Computed values

Hf₃OS₅ [P2₁/m, No. 11] was studied in TASK, where its calculated TASK band gap indirectness (E_dir − Eg) equals 0.11 eV.

Zn₃HfNbN₅ [P2₁, No. 4] was studied in r2SCAN meta-GGA, where its net magnetic moment μ equals 0.00 Bohr magnetons per atom.

Heusler ScPd₂Sn [Fm3̄m, No. 225] was studied in r2SCAN meta-GGA, where its ρ equals 8.93 g/cm3, its decomposition energy (negative if stable) equals -37 meV per atom, its E_coh equals 4.74 eV atom⁻¹ and its DOS at EF equals 0.42 per eV per atom.

Within r2SCAN meta-GGA, SnP [R-3m] is found to have a calculated band-gap energy of 0.00 eV.

Mg₄FeO₅ [I4/m, No. 87] was studied in r2SCAN+U, where its ρ equals 4.07 g/cm3 and its decomposition energy (negative if stable) equals 8 meV per atom.

Sc2SbN [P63/mmc] was studied in r2SCAN meta-GGA, where its net magnetic moment μ equals 0.00 Bohr magnetons per atom.

Within r2SCAN+U, ilmenite-type CuVO₃ [R3̄, No. 148] is found to have a B0 of 167 GPa.

ZnGa2GeP4 [I-4] was studied in r2SCAN meta-GGA, where its calculated direct band gap equals 1.41 eV.

Within r2SCAN+rVV10, Y2Se3 [R-3c] is found to have a B0 of 66 GPa.

MnCo2Ga3 [P4/mmm] was studied in r2SCAN meta-GGA, where its formation energy from the elements equals -0.17 eV atom⁻¹.

the Ta₅W₄B₂ (151) surface [Cmmm, No. 65] was studied in r2SCAN meta-GGA, where its vacuum work function equals 4.14 eV.

Cu6ThO8 [Fm-3m] (temperature: 300, grain: 50) was studied in Boltzmann equation in PET-OMat, on a structure that the potential relaxed and DFT didn't, where its wave-like tunneling fraction of κL at 300 K from the Boltzmann transport equation with a machine learning potential equals 3.25 %, its relative weight of the four-phonon channel in the scattering of phonons that carry heat, from MLIP-based Boltzmann transport at 300 K equals 4.2 %, its Λ50 at 300 K (phonon BTE, MLIP) equals 76.6 nm, its a-axis lattice thermal conductivity at 300 K (BTE, machine-learned potential) equals 9.53 W/m·K, its BTE-calculated LTC along the b axis at 300 K using a machine-learning force field (MLFF) equals 9.53 W/m·K and its c-axis lattice thermal conductivity at 300 K from the Boltzmann transport equation with a machine-learned potential equals 9.53 W/m·K.

the Co₄PtGa₅ (101̄4) surface [R3̄m, No. 166] was studied in r2SCAN meta-GGA, where its vacuum work function equals 4.67 eV.

Within Eliashberg theory (on r2SCAN's linear response, with PBEsol's spin-orbit correction), LuOsSi₃ [I4mm, No. 107] (spin-orbit: if heavy) is found to have a superconducting transition temperature from isotropic Eliashberg theory of 4.6 K, an anisotropic Eliashberg Tc with the r2SCAN functional (incl. SOC correction, if any) of 5.0 K, an electron-phonon coupling constant of 0.69, a r2SCAN logarithmically averaged phonon energy ħω_log, with the spin-orbit coupling correction if any of 17.2 meV, a r2SCAN electronic specific heat coefficient γ, including any spin-orbit correction of 7.46 mJ/(mol K²) and a clean-limit London penetration depth (r2SCAN, with any spin-orbit correction) of 59 nm.

Ni₃Sb [Pmmn, No. 59] was studied in DFT (PBEsol), where its volume per atom equals 12.4 Å³/atom. As measured, it has a volume of 13.02 Å³/atom (diffraction).

Y₃Cu₃O₈ [P2₁, No. 4] was studied in r2SCAN+U, where its calculated band-gap energy equals 0.76 eV.

CrTaO₄ (chromium(III) tantalate) [P2/m, No. 10] (temperature: 300) was studied in r2SCAN+U, where its Γ_4ph/Γ_total of heat-carrying phonons at 300 K (r2SCAN+U, BTE) equals 9.0 % and its MFP above which phonons contribute half of κL at 300 K from the Boltzmann transport equation with r²SCAN+U equals 29.5 nm.

Pt₂GeP₂S [Pc, No. 7] (temperature: 300) was studied in HSE06 hybrid DFT, where its largest principal value of the lattice thermal conductivity tensor at 300 K (HSE06, phonon BTE) equals 46.54 W/m·K, its direction-averaged LTC in the isotopically pure limit at 300 K (phonon BTE at the HSE06 level) equals 46.16 W/m·K, its relative contribution of four-phonon processes to the scattering of heat-carrying modes at 300 K, from the Boltzmann transport equation with HSE06 equals 2.7 %, its cutoff MFP giving half of the total lattice thermal conductivity at 300 K by the BTE with the HSE06 hybrid functional equals 262.4 nm, its aa component of the lattice thermal conductivity tensor at 300 K (phonon Boltzmann equation, DFT-HSE06) equals 43.14 W/m·K and its lattice thermal conductivity along the b axis at 300 K from the Boltzmann transport equation with HSE06 equals 43.20 W/m·K.

Within r2SCAN+rVV10, the Cs₂AgGaBr₄Cl₂ (101) surface [I4/mmm, No. 139] is found to have a surface energy of 0.25 J/m^2.

W₂ReC₃ [P6̄2c, No. 190] was studied in DFT (PBEsol), where its B0 equals 423 GPa.

Within r2SCAN+rVV10, BiTeBr [P3m1] is found to have a B0 of 22 GPa. When it is measured, the bulk modulus is 22 GPa (ordered layered BiTeI-type, P3m1, powder, 300 K, high-pressure X-ray diffraction).

Within r2SCAN+rVV10, Ag₃InGa₂Se₆ [I4̄, No. 82] is found to have a net magnetic moment μ of 0.00 Bohr magnetons per atom.

the B₄O₅N₃H₇ (001) surface [P2₁, No. 4] was studied in r2SCAN+rVV10, where its valence band maximum below the vacuum level equals 6.53 eV.

Within r2SCAN+U, Cr₅O₁₂ [R3̄, No. 148] is found to have a formation energy from the elements of -1.84 eV atom⁻¹. Experimentally, Cr5O12 (Pbcn) has a formation enthalpy of -2935.1 kJ/mol (298 K).

cinnabar-type mercury monoxide was studied in r2SCAN+D4, where its net magnetic moment μ equals 0.00 Bohr magnetons per atom.

LaTiN₂ [P4/nmm, No. 129] (double counting: following, bands: r2scan, kelvin: 600, wavelength: 5000) was studied in r2SCAN+DMFT at 600 K with no U on the anions, where its PM-phase bandgap Eg in the DMFT calculation of optical spectra equals 0.0 eV, its DMFT reflectance at 5000 nm equals 94 %, its flat-surface solar absorptivity calculated by DMFT equals 56 % and its daylight transmittance of a 10 nm film of the metal from dynamical mean-field theory equals 50 %.

Within r2SCAN meta-GGA, the (112) surface of LaAlO3 [I4/mcm] is found to have a surface energy of 1.67 J/m^2.

V2WO8 [Pmmn] was studied in r2SCAN, of the electrons alone, at long wavelengths, where its optical birefringence equals 0.522 and its RI equals 2.356.

Within r2SCAN meta-GGA, Ga₂Al₃SeI₉ [R3̄, No. 148] is found to have a ρ of 3.83 g/cm3, a decomposition energy (negative if stable) of 12 meV per atom and an E_coh of 2.72 eV atom⁻¹.

Bi₂O₂Se (bismuth oxyselenide) [I4/mmm, No. 139] was studied in Meep, on r2SCAN with the gap of HSE06, where its extinction ratio of the wire grid at 248 nm equals 38.2 dB and its optical transmission through the wire-grid polarizer (WGP) at 248 nm equals 43 %.

Within r2SCAN meta-GGA, Ti5B4C3 [P-3m1] is found to have a volume per atom of 9.3 Å³/atom.

the Hf₂Au₃ (105) surface [I4/mmm, No. 139] was studied in r2SCAN+rVV10, where its vacuum work function equals 4.58 eV.